Simulation summary

| crystal | symmetry | case | functional | remark | result | experiment |
|---|---|---|---|---|---|---|
| K3Ca2BiO6 | C2/m | temperature: 300, mass of: K, mass: 133.0 | Boltzmann equation in r2SCAN, with K's mass set to 133 | - | mean lattice thermal conductivity at 300 K by the Boltzmann equation in r2SCAN, with one element's mass changed 2.88 W/(m K); lattice thermal conductivity in its best direction at 300 K by the Boltzmann equation in r2SCAN, with one element's mass changed 3.13 W/(m K); lattice thermal conductivity in its worst direction at 300 K by the Boltzmann equation in r2SCAN, with one element's mass changed 2.68 W/(m K); ratio of the best direction's lattice thermal conductivity to the worst's at 300 K by the Boltzmann equation in r2SCAN, with one element's mass changed 1.17; mean lattice thermal conductivity with one isotope of each element at 300 K by the Boltzmann equation in r2SCAN, with one element's mass changed 2.92 W/(m K); mean width of the phonons, as a share of their frequency, at 300 K by the Boltzmann equation in r2SCAN, with one element's mass changed 1.71 % | - |
| Ba2VCl6 | P21/c | - | r2SCAN meta-GGA | - | density 3.56 g/cm³; energy above competing phases 2 meV/atom; cohesive energy 4.37 eV/atom | - |
| Ag2BeGeO4 | I-4 | - | Boltzmann equation in r2SCAN | - | share of the lattice thermal conductivity that is tunnelling between modes at 300 K by the Boltzmann equation in r2SCAN 15.95 %; ratio of the lattice thermal conductivity in r2SCAN at 300 K in the best direction to that in the worst 1.55; lattice thermal conductivity in r2SCAN at 300 K in the worst direction 1.25 W/(m K); mean width of the phonons, as a share of their frequency, in r2SCAN at 300 K 4.2 %; mean lattice thermal conductivity at 300 K by the Boltzmann equation in r2SCAN 1.71 W/(m K) | - |
| SrAg | Cmcm | - | r2SCAN meta-GGA | - | shear modulus 14 GPa; Young's modulus 37 GPa | - |
| Pt2CuAl | P4/mmm | - | G0W0@r2SCAN | - | lifetime of electrons at 2 eV by G0W0 13.5 fs; inelastic mean free path of electrons at 2 eV by G0W0 14.1 nm; inelastic mean free path of electrons at 5 eV by G0W0 3.4 nm; lifetime of holes at 2 eV by G0W0 9.0 fs; inelastic mean free path of holes at 2 eV by G0W0 1.9 nm | - |
| Al2Mo3O12 | Pbcn | - | the Bethe-Salpeter equation (on r2SCAN's bands) | - | binding energy of the lowest singlet exciton by the Bethe-Salpeter equation 2.403 eV; separation of the lowest singlet from the first that isn't dark 304 meV | - |
| LaBi2O4Cl | P4/mmm | temperature: 300 | Boltzmann equation in the hybrid HSE06 | - | mean lattice thermal conductivity at 300 K by the Boltzmann equation in HSE06 3.64 W/(m K); lattice thermal conductivity in its worst direction at 300 K by the Boltzmann equation in HSE06 0.71 W/(m K); ratio of the best direction's lattice thermal conductivity to the worst's at 300 K by the Boltzmann equation in HSE06 7.17; mean width of the phonons, as a share of their frequency, at 300 K by the Boltzmann equation in HSE06 4.50 %; share of the lattice thermal conductivity that is tunnelling between modes at 300 K by the Boltzmann equation in HSE06 6.85 % | - |
| Sc3Se4 | Cmmm | - | r2SCAN meta-GGA | - | shear modulus 46 GPa; Young's modulus 111 GPa | - |
| Nb2Mn3Al | P63/mmc | - | r2SCAN+rVV10 | - | net magnetic moment 0.0 μB per atom | - |
| wurtzite-derived Mg2PN3 | - | - | HSE06 hybrid DFT | - | computed band gap 5.1 eV | band gap = 5.0 eV (powder, diffuse reflectance) |
| Sr4Al6WO16 | I-43m | - | r2SCAN meta-GGA | - | shear modulus 45 GPa; Young's modulus 116 GPa | - |
| TaV2W2Si10 | I4/mmm | - | r2SCAN meta-GGA | - | ratio of the second-greatest to the greatest of the three principal plasma energies 1; share of sunlight that a flat surface absorbs 53 %; transmittance of daylight through a film 200 nm thick 0.00 %; plasmonic quality −ε1/ε2 at 555 nm 0.00; reflectance at 555 nm 46 %; contrast of the reflectance between polarisations at 555 nm 9 points | - |
| PbW2O8 | P2/c | (011) facet | r2SCAN meta-GGA | - | surface energy 0.4 J/m² | - |
| CuAlTeS | Cc | - | r2SCAN+rVV10 | - | bulk modulus 72 GPa | - |
| Bi5S7 | C2/m | - | r2SCAN+rVV10 | - | formation energy -0.4 eV per atom | - |
| Sc2GeSe | I41/amd | (101) facet | r2SCAN meta-GGA | - | work function 3.7 eV | - |
| ScSbO4 | Cmmm | - | r2SCAN+rVV10 | - | density 5.42 g/cm³; energy above competing phases -78 meV/atom; cohesive energy 5.69 eV/atom | - |
| RhPtZn3Sn2 | P63/mmc | - | r2SCAN meta-GGA | - | ratio of the second-greatest to the greatest of the three principal plasma energies 1; share of sunlight that a flat surface absorbs 38 %; transmittance of daylight through a film 10 nm thick 31 %; plasmonic quality −ε1/ε2 at 800 nm 0.56; reflectance at 800 nm 59 %; contrast of the reflectance between polarisations at 800 nm 27 points | - |
| PbMnO(BO3) | Pnma | - | r2SCAN+U | - | volume 12 Å³ per atom | volume = 12.16 Å³/atom (diffraction) |
| AgZnInTe3 | I-42d | (110) facet | r2SCAN+rVV10 | - | ionization potential 5.3 eV | - |
| Rh4Pd5 | I4/mmm | - | OFR2 | - | net magnetic moment 0.0 μB per atom | - |
| Cr23C6-type Fe23B6 | Fm-3m | - | r2SCAN meta-GGA | - | net magnetic moment 2.0 μB per atom | - |
| LuMgCrS4 | Imma | (110) facet | r2SCAN meta-GGA | - | surface energy 0.6 J/m² | - |
| BiSb3Se6 | P21/m | - | strained cells' stresses (r2SCAN+rVV10) | - | longitudinal modulus, as AMSET was given it 43 GPa | - |
| Pd7ZnP2 | I4/mmm | - | r2SCAN meta-GGA | - | net magnetic moment 0.0 μB per atom | - |
| Hg2GeSe4 | I-42m | - | HSE06 hybrid DFT | - | computed least direct gap 1.40 eV; computed band gap with spin-orbit coupling 1.26 eV; density 6.49 g/cm³; energy above competing phases 6 meV/atom | Hg2GeSe4 (I-4): band gap = 1.17 eV (powder, UV-vis diffuse reflectance); Hg2GeSe4 (low-temperature tetragonal, I-4): band gap = 1.17 eV, density = 7.231 g/cm³ (calculated from lattice parameters, X-ray) |
| Rh4GeAs3 | Pm | - | r2SCAN meta-GGA | - | formation energy -0.6 eV per atom | - |
| SrHf3N4 | P63/mmc | - | r2SCAN meta-GGA | - | volume 13 Å³ per atom | - |
| La3ZrPd12 | P4/mmm | (114) facet | r2SCAN meta-GGA | - | surface energy 1.3 J/m² | - |
| Y4Mg3Rh2 | P2/m | - | r2SCAN+rVV10 | - | shear modulus 25 GPa; Young's modulus 65 GPa | - |
| CuMg2InS4 | Pmn21 | - | HSEsol | without LO-TO splitting | highest zone-center phonon frequency 365 cm⁻¹ | - |
| Ti4AlC3 | P63/mmc | - | r2SCAN+DMFT at 600 K | - | absorption coefficient at 5000 nm by DMFT 27.2 per μm; paramagnet's gap in DMFT's optics 0.0 eV; weight of the conductivity under 0.5 eV by DMFT, as a share of the bands' 97 %; reflectance at 5000 nm by DMFT 84 %; solar absorptance of a flat surface by DMFT 48.4 % | - |